gadolinium yttrium iron oxide (GdYFe2O6) (Pmc21, no. 26) / r²SCAN+U / theoretical smallest direct gap 2.43 eV
InSBr (indium thiobromide) (P21/m, no. 11) / DFT (r2SCAN) / theoretical smallest direct gap 2.45 eV
C2 La1 Na1 O6 (Pmc21, no. 26) / PBE0 / theoretical smallest direct gap 7.47 eV / mass density 3.88 g cm⁻³ / energy above the convex hull of competing phases -19 meV/atom
Ba2 Co1 Ge1 O6 (P21, no. 4) / r²SCAN+U / theoretical smallest direct gap 1.64 eV
thallium lead iodide (Tl6PbI10) (P-31c, no. 163) / hybrid DFT (HSE06) / theoretical smallest direct gap 1.84 eV
half-Heusler LiMgSb / hybrid DFT (HSE06) / theoretical smallest direct gap 2.51 eV
Be(HF2)F (I212121) / DFT (PBE) / theoretical smallest direct gap 7.99 eV
SeI2 (selenium(II) iodide) (P42/mnm, no. 136) / hybrid DFT (HSE06) / theoretical smallest direct gap 1.67 eV
BaSr3O4 (Pm-3m) / hybrid DFT (HSE06) / theoretical smallest direct gap 3.93 eV
trigonal HfMo2O8 (P-3m1) / hybrid DFT (HSE06) / theoretical smallest direct gap 4.96 eV / mass density 4.28 g cm⁻³ / energy above the convex hull of competing phases -50 meV/atom
ordered InSb0.5As0.5 (P-4m2, no. 115) / hybrid DFT (HSE06) / theoretical smallest direct gap 0.14 eV; vs experiment: InSb0.5As0.5 (alloy, zinc blende, F-43m): band gap 0.11 eV (film, 5 K, magneto-infrared transmission)
CsLiCd2Te3 (P2221) / hybrid DFT (HSE06) / theoretical smallest direct gap 2.11 eV